{"compound": "(10-10) AlSc5N6 surface", "space_group": "P31m", "system": "5.4 Å thin film", "method": "HSE06 hybrid DFT", "calculated band gap [eV]": 1.78}
{"compound": "GaBP2", "space_group": "R3m", "method": "DFT (PBE)", "calculated band gap [eV]": 0.48}
{"compound": "(311) SrH2 surface", "space_group": "Fm-3m", "system": "10.6 Å thin film", "method": "HSE06@PBE", "calculated band gap [eV]": 2.82}
{"compound": "1T-SnSe2", "system": "sheet, 1L", "experiment": "bulk SnSe2 (P-3m1): band gap = 1.0 eV", "method": "PBE+D3(BJ)", "calculated band gap [eV]": 0.75}
{"compound": "ordered GeS0.5Se0.5", "space_group": "Pmc2_1", "system": "sheet, 2 ML", "experiment": "bulk GeS0.5Se0.5 (alloy, Pnma): band gap = 1.38 eV (polarised absorption and photoreflectance)", "method": "HSE06@PBE", "calculated band gap [eV]": 1.67}
{"compound": "(100) AlGaInAs3 surface", "space_group": "Imm2", "system": "8.3 Å thin film", "method": "PBE+D3", "calculated band gap [eV]": 1.04}
{"compound": "Sr2Ca2Bi2O", "space_group": "Imm2", "system": "(100) surface, 9.6 Å film", "method": "HSE06 hybrid DFT", "calculated band gap [eV]": 0.61}
{"compound": "BaSeO3", "space_group": "P2_1/m", "method": "HSE06@PBE", "calculated band gap [eV]": 5.15}